Calculated properties

Experiment gives ZrSiO4 (phase not stated) a band gap of 6.5 eV (approximate). Within optB88-vdW, ZrSiO4 in C2/c, no. 15 is found to have a calculated bandgap energy of 4.24 eV.
Ga3PAs2(100) surface in C2, no. 5 (5.9-Å-thick slab) was studied in GW (G0W0 from r²SCAN), where its calculated bandgap energy equals 1.35 eV.
La4ZnCdAs8 (lanthanum zinc cadmium arsenide) in I-42m, no. 121 was studied in r2SCAN, where its calculated bandgap energy equals 0.00 eV.
Within HSE06, intermetallic NbNiCuAl(110) surface in F-43m, no. 216 (10.6-Å-thick slab) is found to have a calculated bandgap energy of 0.00 eV.
Al2GeO5 in Cmcm, no. 63 was studied in PBEsol+D3, where its calculated bandgap energy equals 4.18 eV.
Within HISS, CdI2-type VBr2 in P-3m1, no. 164 (remark: not the ground state; doubtful: the k-points may have missed a band edge, or a crossing of bands) is found to have a calculated bandgap energy of 5.10 eV.
Within r2SCAN, a film with its surfaces parallel to the (110) planes of intermetallic Pd8In (parent-cubic {100} orientation, with a thickness of about 12 Å) is found to have a calculated bandgap energy of 0.00 eV.
Ba4LiAg3Hf2S10 in P1, no. 1 was studied in r2SCAN, where its calculated bandgap energy equals 0.95 eV.
In experiments on GeP (C2/m), the band gap is 0.9 eV. GeP in R3m was studied in HSE12 (remark: doubtful), where its calculated bandgap energy equals 0.60 eV.
In experiments on bulk Po (β, simple rhombohedral, R-3m), the band gap is 0 eV (metallic, no gap). Within HSE06, Po(10-10) surface in R-3m, no. 166 (12.4-Å-thick slab) is found to have a calculated bandgap energy of 0.00 eV.
Within HSE06, CrMn2C in Cmcm is found to have a calculated bandgap energy of 0.00 eV.
Within HSE06, CaCoTeO5(010) surface in C2/c, no. 15 (9.2-Å-thick slab) is found to have a calculated bandgap energy of 2.64 eV.
KIBr2(10-10) surface in R-3m, no. 166 (9.1-Å-thick slab) was studied in HSE06, where its calculated bandgap energy equals 2.81 eV.
Within r2SCAN, the (110) surface of Sc4Rh3Cu in P4/mmm (4.5 Å film) is found to have a calculated bandgap energy of 0.00 eV.
Within HSE06, the (001) facet of NiZnAs (nickel zinc arsenide) in P4/nmm, no. 129 (22.1-Å-thick slab) is found to have a calculated bandgap energy of 0.00 eV.
CuHfNS(11-20) surface in R-3m, no. 166 (3.6-Å-thick slab) was studied in r2SCAN, where its calculated bandgap energy equals 1.03 eV.
The (11-20) surface of CaZnSbH in R-3m (6.5 Å film) was studied in HSE06, where its calculated bandgap energy equals 1.31 eV.
Within HSE06, the (11-20) surface of Cd3ZnSTe3 in R3m (8.8 Å film) is found to have a calculated bandgap energy of 2.26 eV.
intermetallic Sc2Au2Zn3(100) surface in C2/m, no. 12 (8.8-Å-thick slab) was studied in HSE06, where its calculated bandgap energy equals 0.00 eV.
The (001) surface of Mg4CuGa in C2/c (7.2 Å film) was studied in r2SCAN, where its calculated bandgap energy equals 0.00 eV.
Within r2SCAN, the (100) facet of BaPd2P4 (barium palladium phosphide) in I4/mmm, no. 139 (10.2-Å-thick slab) is found to have a calculated bandgap energy of 0.00 eV.
intermetallic TaGa2Al(100) surface in I4/mmm, no. 139 (7.6-Å-thick slab) was studied in HSE06, where its calculated bandgap energy equals 0.00 eV.
Within HISS, a film with its surfaces parallel to the (110) planes of CdZnS2 (cadmium zinc sulfide) (approximately 10 Å in thickness, {21-30}-oriented in the parent hexagonal frame, selenium in place of the outermost sulfur) is found to have a calculated bandgap energy of 2.93 eV.
Within HSE06, a (100) film of Ta3V2C5 (about 9 Å thick ({211} on the underlying cubic axes), with Hf for the outermost Ta) is found to have a calculated bandgap energy of 0.00 eV.